Within DFT-PBEsol, orthorhombic Zn2Y3 (space group Cmmm) is found to have a mean density of states in a window of roughly ±0.2 eV centred on EF of 1.368 states/eV per atom, a GH of 19.62 GPa, an aggregate Young's modulus Y (VRH) of 52.16 GPa, an intraband plasma frequency ωp (isotropic average) of 3.061 eV, a ρ × λ (directional average) of 14.58 10⁻¹⁶ Ω m² and a Poisson's ratio νH in the Hill approximation of 0.330.
Within DFT-r2SCAN, cubic AlRu2Si (space group Fm-3m) is found to have a V/N of 12.6 Å^3/atom.
ScAl4P5 (space group I-4) was studied in DFT-PBEsol, where its ΔHf equals -0.61 eV per atom.
monoclinic Ag2La2Sr2Se5S (space group C2/m) was studied in DFT-PBEsol, where its polycrystalline longitudinal elastic wave velocity vl equals 3.718 km s⁻¹, its transverse wave speed cT in a polycrystalline solid equals 2.011 km s⁻¹ and its θD^el equals 224.3 K.
cubic AgY2Mg (space group Fm-3m) was studied in DFT (LDA), where its lowest optical phonon frequency at Γ (imaginary shown as negative) equals 74.39 cm-1.
Within HSE12, monoclinic KO3 (potassium ozonide) (space group P21) is found to have a theoretical energy gap of 0.00 eV.
Within DFT-r2SCAN, tetragonal AlNaTe2 (space group I-42d) is found to have a lowest optical phonon frequency at Γ (imaginary shown as negative) of 40.31 cm-1.
orthorhombic Ta4GeSi7 (space group Pmm2) (on the lattice of W4GeSi7) was studied in DFT-PBEsol, where its bulk resistivity at room temperature equals 8.6 micro-ohm cm.
tetragonal Zn6AgBa (space group P4/mmm) was studied in PET-OMat-S (machine-learned potential), where its elastic stiffness constant C11 equals 72.90 GPa, its elastic stiffness constant C12 equals 19.26 GPa, its elastic stiffness constant C13 equals 38.26 GPa, its elastic stiffness constant C33 equals 60.01 GPa and its elastic stiffness constant C44 equals 0.22 GPa.
Within TASK, orthorhombic InS (indium monosulfide) (space group Pnnm) (remark: doubtful: the result may owe much to the strain of another method's geometry) is found to have a theoretical energy gap of 2.36 eV. As measured, InS (Pnnm) has a band gap of 1.9 eV (single crystal, 300 K, optical measurements).
Within r2SCAN+D3(BJ)-ATM+SOC, monoclinic AgAuCl4 (silver tetrachloroaurate) (space group C2/c) (+2% biaxial strain in the (001) plane, other dimensions held) is found to have a theoretical energy gap of 0.91 eV.
Within DFT-r2SCAN, orthorhombic Ga2BaSeSTe2 (space group Ama2) is found to have a ΔHf of -1.12 eV per atom.